We ran PET-OMat-S (machine-learned potential) on TaNbC2 (space group P-6m2) and found that its formation energy from the elements is -0.18 eV per atom. We ran r²SCAN on hcp copper (ε_biax = +2% in the (0001) plane) (remark: without LO-TO splitting) and found that its highest-frequency Γ mode without LO–TO splitting is 248 cm-1. When HfTiW2O10 (space group Pmm2) is calculated with PBEsol, the crystallographic density Dx is 7.232 g/cc, the ⟨dNN⟩ is 1.876 Å, the a-axis length is 3.768 Å, the b-axis lattice constant is 7.353 Å, the c-axis lattice parameter is 6.249 Å and the average of the 4 shortest interatomic distances from the Ti site is 1.893 Å. When beta-tin-type indium antimonide (ε_biax = +0.8% in the (001) plane) is calculated with PBEsol (remark: doubtful), the E(ε) − E(0) is 1.207 meV atom⁻¹. When B2NP (space group C2/m) is calculated with PBE+D3(BJ), the cell volume per atom is 12.0 A^3/atom. When corundum-type rhodium(III) oxide (ε_biax = +1.6% in the (0001) plane) is calculated with PBE (remark: without LO-TO splitting), the highest-frequency Γ mode without LO–TO splitting is 572 cm-1. We ran PBE+D2 on SbVSe4 (space group P-6m2) and found that its density of states within about 0.2 eV of the Fermi energy is 0.424 states/eV per atom, its spin polarization near the Fermi level is -22.99 % and its maximum spin magnetic moment on a single atom is 0.909 Bohr magnetons. We ran r²SCAN on rhombohedral perovskite lanthanum aluminate (+3% biaxial strain in (0001), no Poisson relaxation) and found that its hole eff. mass (directional harmonic avg.) is 1.109 m0, its E(ε) − E(0) is 27.92 meV atom⁻¹ and its mean biaxial stress (tension positive) is 13.24 GPa. We ran LDA on lead zirconate (space group P4mm) (-2.25% biaxial strain in (001), no Poisson relaxation) and found that its theoretical lowest direct bandgap is 2.567 eV. We ran LDA on SnHf2N4 (space group Imma) and found that its theoretical E_gap is 1.28 eV. When Sr3Ni2O5 (space group Immm) is calculated with TPSS, the magnetization M is 0.08 Bohr magnetons per atom. We ran PBEsol on GaSc6InN8 (space group C2/m) and found that its hole eff. mass (directional harmonic avg.) is 0.328 m0. When TaW2 (space group Fmmm) is calculated with EAM (force field), the cell volume per atom is 16.4 A^3/atom. When w-boron arsenide is calculated with HSE06@PBE, the theoretical E_gap is 1.77 eV. In the lab, BAs (cubic (zinc blende), F-43m) shows a band gap of 1.82 eV (single crystal, 300 K, UV-visible absorption). We ran r²SCAN on Ga2AlP2As (space group P3m1) and found that its formation energy from the elements is -0.56 eV per atom. We ran PET-OMAD-S+D3(BJ) (machine-learned potential) on β-silicon nitride (starting from the P63 structure) and found that its energy difference ΔE with respect to the P63/m phase is 0.00 meV atom⁻¹. We ran LDA on Mo4S3Se4Te (space group P3m1) and found that its hole eff. mass (directional harmonic avg.) is 1.069 m0. When SnGeSi4O12 (space group C2) is calculated with HSE06@PBE, the theoretical lowest direct bandgap is 5.705 eV. When Nb4CN3 (space group Imm2) (under uniaxial strain of +1.2% in the [010] direction) is calculated with PBEsol, the cell volume per atom is 10.9 A^3/atom. We ran PBEsol on B2CS (space group R3m) (+1.2% biaxial strain in the (11-20) plane) and found that its cell volume per atom is 9.1 A^3/atom. When lautite (CuAsS) (space group Pnma) (-1% biaxial strain in the (001) plane) is calculated with revTPSS, the theoretical E_gap is 0.00 eV. When SnGe6Pb (space group P3m1) is calculated with LDA, the formation energy from the elements is 0.12 eV per atom. We ran PBEsol on HfSi4C3Ge2 (space group I-4m2) (under uniaxial strain of -1% in the [001] direction) and found that its density of states within about 0.2 eV of the Fermi energy is 0.283 states/eV per atom and its uniaxial normal stress (compression negative) is -1.456 GPa. We ran rev-vdW-DF2 on Ge4SSe3 (space group Pm) (under uniaxial strain of -0.5% in the [001] direction) (remark: doubtful) and found that its hole eff. mass (directional harmonic avg.) is 0.483 m0. We ran r²SCAN on PtCoB2 (space group I-4m2) and found that its density of states within about 0.2 eV of the Fermi energy is 0.264 states/eV per atom. When wurtzite GaAs (space group P63mc) (-2.4% uniaxial strain along [1-100]) is calculated with PBEsol, the E(ε) − E(0) is 4.705 meV atom⁻¹ and the uniaxial normal stress (compression negative) is -2.689 GPa. We ran r²SCAN on MgSiAs2O8 (space group Amm2) (under uniaxial strain of -1% in the [010] direction) and found that its a-axis length is 5.805 Å, its b-axis lattice constant is 6.331 Å, its c-axis lattice parameter is 7.256 Å, its crystallographic density Dx is 4.112 g/cc, its ⟨dNN⟩ is 1.713 Å and its minimum distance from Si to its nearest neighbors is 1.797 Å. We ran PBEsol on CoNi3Si8 (space group Pmmm) (at 5 gigapascals) and found that its d_max from Co to its first coordination shell is 2.289 Å and its volume change is -2.832 %. When MnFeCo2Ni4 (space group Pmm2) (under uniaxial strain of +1.2% in the [001] direction) is calculated with PBEsol, the density of states within about 0.2 eV of the Fermi energy is 0.986 states/eV per atom, the spin polarization near the Fermi level is -10.73 %, the maximum spin magnetic moment on a single atom is 2.921 Bohr magnetons, the E(ε) − E(0) is 0.748 meV atom⁻¹ and the uniaxial normal stress (compression negative) is 1.973 GPa. When YSc2GaN4 (space group C2/m) (-1.2% uniaxial strain along [001]) is calculated with PBEsol, the theoretical lowest direct bandgap is 0.329 eV. We ran optB88-vdW on α-tellurium dioxide (space group P4_12_12) and found that its cell volume per atom is 15.3 A^3/atom. In experiments on TeO2 (P41212), the volume is 14.70 Å³/atom (diffraction). We ran r²SCAN on Ag5PS4Cl2 (space group Amm2) and found that its electron effective mass m* is 0.26 m0.